Within PBEsol, CrB-type CaSi (space group Cmcm) (+0.8% biaxial strain in the (001) plane) is found to have a lattice constant a of 4.510 Å, a lattice constant b of 10.74 Å, a lattice constant c of 3.850 Å, a density of 2.428 g/cm³, a mean distance to the nearest neighbour of 2.745 Å and a shortest distance from Ca to its first shell of neighbours of 3.059 Å. When CaSi (Cmcm) is measured, a = 4.59, b = 10.795, c = 3.91 Å (diffraction, on the paper's own axes). When unstrained CaSi (Cmcm) is measured, the density is 2.39 g/cm³.

CdZnSe2 (space group P-4m2) was studied in PBEsol, where its lattice constant a equals 4.124 Å, its lattice constant c equals 5.916 Å, its density equals 5.541 g/cm³ and its mean distance to the nearest neighbour equals 2.500 Å.

Within PBEsol, anatase (titanium dioxide) (-1% biaxial strain in the (001) plane) is found to have a lattice constant a of 3.736 Å, a lattice constant c of 9.718 Å, a density of 3.912 g/cm³, a mean distance to the nearest neighbour of 1.917 Å, a shortest distance from O to its first shell of neighbours of 1.917 Å and a longest distance from O to its first shell of neighbours of 1.996 Å. When unstrained TiO2 (anatase, I41/amd) is measured, a = 3.793, c = 9.512 Å and the density is 3.895 g/cm³ (from unit cell).

Within r2SCAN, MgGeN2 (magnesium germanium nitride) (space group R-3m) is found to have a lattice constant a of 2.960 Å, a lattice constant c of 14.86 Å, a density of 5.518 g/cm³ and a mean distance to the nearest neighbour of 2.075 Å. When MgGeN2 (Pna21) is measured, the density is 4.41 g/cm³ (X-ray density, X-ray powder diffraction).

Within PBEsol, B3 zinc oxide (+3% biaxial strain in the (111) plane) is found to have a lattice constant a of 4.603 Å, a density of 5.553 g/cm³, a mean distance to the nearest neighbour of 1.985 Å, a shortest distance from Zn to its first shell of neighbours of 1.985 Å, a longest distance from Zn to its first shell of neighbours of 1.998 Å and a strain normal to the (111) plane of -2.646 %. Experiment gives unstrained ZnO (zinc-blende, F-43m) a = 4.47 Å. Experiment gives unstrained ZnO (zincite, P63mc) a density of 5.675 g/cm³ (at STP).

CaZn2P2 (space group P-3m1) (at 5 GPa) was studied in PBEsol, where its lattice constant a equals 3.917 Å, its lattice constant c equals 6.573 Å, its density equals 4.425 g/cm³, its mean distance to the nearest neighbour equals 2.463 Å, its shortest distance from Ca to its first shell of neighbours equals 2.829 Å and its longest distance from Ca to its first shell of neighbours equals 2.829 Å. As measured, CaZn2P2 (CaAl2Si2 type, P-3m1) at ambient pressure has a = 4.038, c = 6.836 Å (X-ray diffraction).

Within PBEsol, antifluorite Rb2S (space group Fm-3m) is found to have a lattice constant a of 7.644 Å, a density of 3.018 g/cm³, a mean distance to the nearest neighbour of 3.310 Å, a shortest distance from S to its first shell of neighbours of 3.310 Å and a longest distance from S to its first shell of neighbours of 3.310 Å. Experimentally, Rb2S (Fm-3m) has a = 7.65 Å (antifluorite) and a density of 2.91 g/cm³ (cubic, 298 K).

MgCdZnTe3 (space group P3m1) was studied in PBEsol, where its lattice constant a equals 4.474 Å, its lattice constant c equals 11.01 Å, its density equals 5.090 g/cm³ and its mean distance to the nearest neighbour equals 2.709 Å.

Within PBEsol, Li3Sb (lithium antimonide) (space group Fm-3m) is found to have a lattice constant a of 6.487 Å, a density of 3.470 g/cm³, a mean distance to the nearest neighbour of 2.809 Å, a shortest distance from Sb to its first shell of neighbours of 2.809 Å and a longest distance from Sb to its first shell of neighbours of 2.809 Å. In experiments on Li3Sb (Fm-3m), a = 6.572 Å (β, BiF3 type, low-temperature phase, below 923 K) and the density is 3.29 g/cm³ (β).

Zn2STe (space group R3m) (+0.75% biaxial strain in the (0001) plane) was studied in PBEsol, where its lattice constant a equals 4.074 Å, its lattice constant c equals 19.76 Å, its density equals 5.093 g/cm³, its mean distance to the nearest neighbour equals 2.404 Å, its shortest distance from S to its first shell of neighbours equals 2.308 Å and its longest distance from S to its first shell of neighbours equals 2.435 Å.

RbLaO2 (space group R-3m) (at 7.5 GPa) was studied in PBEsol, where its lattice constant a equals 3.635 Å, its lattice constant c equals 18.54 Å, its density equals 6.021 g/cm³, its mean distance to the nearest neighbour equals 2.513 Å, its shortest distance from O to its first shell of neighbours equals 2.402 Å and its longest distance from O to its first shell of neighbours equals 2.402 Å. In experiments on RbLaO2 (R-3m) at ambient pressure, a = 3.739, c = 19.64 Å (diffraction).

Within PBEsol, In2GaP2As (space group I-4m2) is found to have a lattice constant a of 4.090 Å, a lattice constant c of 17.50 Å, a density of 4.948 g/cm³ and a mean distance to the nearest neighbour of 2.483 Å.

Within PBEsol, hexagonal nickel nitride is found to have a lattice constant a of 4.546 Å, a lattice constant c of 4.240 Å, a density of 8.320 g/cm³ and a mean distance to the nearest neighbour of 1.857 Å. Experiment gives Ni3N (P6322) a = 4.594, c = 4.325 Å (powder X-ray diffraction). Experiment gives Ni3N (hexagonal, P6322) a density of 7.66 g/cm³.

RhAl3 (space group Pm-3m) was studied in PBEsol, where its lattice constant a equals 3.842 Å, its density equals 5.381 g/cm³ and its mean distance to the nearest neighbour equals 2.717 Å.

RhO2 (rhodium dioxide) (space group P42/mnm) was studied in PBEsol, where its lattice constant a equals 4.466 Å, its lattice constant c equals 3.079 Å, its density equals 7.295 g/cm³, its mean distance to the nearest neighbour equals 1.939 Å, its shortest distance from Rh to its first shell of neighbours equals 1.939 Å and its longest distance from Rh to its first shell of neighbours equals 1.963 Å. Experiment gives it a = 4.489, c = 3.09 Å (rutile) and a density of 7.19 g/cm³.

NiAs-type SnCu was studied in PBEsol, where its lattice constant a equals 4.122 Å, its lattice constant c equals 4.972 Å, its density equals 8.272 g/cm³, its mean distance to the nearest neighbour equals 2.586 Å, its shortest distance from Sn to its first shell of neighbours equals 2.685 Å and its longest distance from Sn to its first shell of neighbours equals 2.685 Å. In experiments on SnCu (P63/mmc), a = 4.2, c = 5.1 Å (NiAs type (B8)).